Simulation summary

- rock-salt GdN: DFT-PBEsol density of states N(E) averaged over approximately E_F ± 0.2 eV 0.058 states/eV per atom, spin polarization near the Fermi level 72.49 %, max. atomic spin moment m_s 6.810 μB [experiment: GdN (Fm-3m): ordered moment 7 μB (film, 79.4 nm, for Gd, SQUID saturation magnetisation)]
- Au5Sb [R32], -0.8% biaxial strain in the (0001) plane: DFT-PBEsol density of states N(E) averaged over approximately E_F ± 0.2 eV 0.319 states/eV per atom, average in-plane stress (σ_xx + σ_yy)/2 (tensile > 0) -0.779 GPa
- SnGe [#166], (0001) biaxial strain, ε = +1.5%: DFT (LDA) (remark: doubtful: the k-mesh, or the interpolation on it, may be too coarse) density of states N(E) averaged over approximately E_F ± 0.2 eV 0.054 states/eV per atom
- orthorhombic PtSi [#62], (100) biaxial strain, ε = +1%: DFT-PBEsol density of states N(E) averaged over approximately E_F ± 0.2 eV 0.229 states/eV per atom, E_strain 2.651 meV per atom, average in-plane stress (σ_xx + σ_yy)/2 (tensile > 0) 3.000 GPa